How well do first-principles methods describe K2PbNi(NO2)6 (Fm-3)?

Volume. In the lab it is 13.45 Å³/atom (diffraction). Calculations give 13.4 Å³/atom with r2SCAN+U.

Lattice constant a. Experiment gives 10.57 Å (J2_1 or related cubic structure). Calculations give 10.53 Å with r2SCAN and 10.68 Å with HSE06.